Crystal & Symmetry & Theory & Average volume per atom [Å³/atom] & measured \\
\hline
NbSe4Y & P2/m & PBE+D3(BJ) & 24 & - \\
ordered Hf0.2Zr0.8N & Immm & DFT (PBEsol) & 12 & - \\
Nb2O15Sr5Ta2 & P-3m1 & DFT (r2SCAN) & 13 & - \\
HfTe2 & P-3m1 & PBE+D3(BJ) & 29 & - \\
hcp Rh & P6_3/mmc & MEAM (force field) & 14 & Rh (Fm-3m): volume 13.75 Å³/atom (diffraction) \\
Ba2Si & Fm-3m & PET-OMat-S (machine-learned potential) & 43 & - \\
ordered Ga0.75Al0.25N & Pm & DFT (PBE) & 11 & - \\
NbC & P63/mmc & DFT (PBE) & 11 & NbC (Fm-3m): volume 11.16 Å³/atom (diffraction) \\
B1 OZn & - & DFT (PBEsol) & 10 & OZn (P63mc): volume 11.80 Å³/atom (diffraction) \\
alpha-quartz GeO2 & - & PBE+D3 & 14 & volume 13.54 Å³/atom (298 K, diffraction) \\
CW & F-43m & DFT (PBE) & 13 & CW (P-6m2): volume 10.32 Å³/atom (diffraction) \\
Mo2Nb2W & C2/m & DFT-LDA & 16 & - \\
Bi5SbSeTe8 & Cm & MACE-MPA-0+D3(BJ) (machine-learned potential) & 33 & - \\
IrO2 & P42/mnm & r²SCAN+rVV10 & 11 & volume 10.68 Å³/atom (diffraction) \\
In5Ga3N8 & P-4 & DFT (PBE) & 14 & - \\
NiPd3Pt2Si3 & Pm & DFT (r2SCAN) & 14 & - \\